Simulation summary

Compound & Space group & System & experimental value & Functional & Remark & Result \\
\hline
monoclinic WMo₂N₃ & C2/m & C2/m ordering, 50% unlike pairs & - & PBEsol & - & density of states N(E) averaged over approximately E_F ± 0.4 eV 0.466 states/eV per atom \\
rhombohedral NaBiH₆ & R3̄ & biaxial ε_∥ = -0.75%, (0001) plane & - & PBE & doubtful & density of states N(E) averaged over approximately E_F ± 0.2 eV 0.065 states/eV per atom \\
VSe₂ & - & 2D slab, isotropic in-plane strain of +1.5% & - & r²SCAN & not the ground state & total magnetic moment per atom 0.36 μB/atom \\
orthorhombic SiGe & Pmma & - & - & LDA & - & lowest ω_opt(Γ) (< 0 if imaginary) 94.20 cm⁻¹ \\
Cs2PbGeI6 & Fm-3m & - & - & PBE & - & harmonic mean of the directional hole effective masses 0.077 m_0 \\
tetragonal RuNiAl₄ & I4/mmm & biaxial ε_∥ = -1.5%, (001) plane & - & PBEsol & - & strain component in the direction normal to (001) 0.668 % \\
orthorhombic MgAl₂O₄ & Imma & biaxial ε_∥ = +2.4%, (010) plane & - & r²SCAN+D4 & - & lowest ω_opt(Γ) (< 0 if imaginary) 233.3 cm⁻¹ \\
rhombohedral GaAlO₃ & R32 & - & GaAlO3 (alloy, R-3c): band gap = 6.45 eV (film, XPS energy-loss onset) & GW (G0W0 from PBE) & - & calculated E_gap 6.33 eV \\
4H-SiC & P6₃mc & +3% biaxial (0001) strain at constant perpendicular cell length & unstrained SiC (4H, P63mc): hole mass = 1 m_e (density-of-states) & PBE+D3 & - & harmonic mean of the directional hole effective masses 0.521 m_0 \\
Th3Al2 & P4/mbm & +3% biaxial strain in the (001) plane & - & r²SCAN+SOC & - & average volume per atom 28.2 Å3/atom \\
tetragonal Ba₂CdTeS₆ & I4/m & at 1.5 GPa & - & MACE-MPA-0 (machine-learned potential) & - & average volume per atom 26.4 Å3/atom \\
rhombohedral AgGaS₂ & R3m & - & - & PBE & - & relative energy vs. the I4̄2d polymorph 177.1 meV atom⁻¹ \\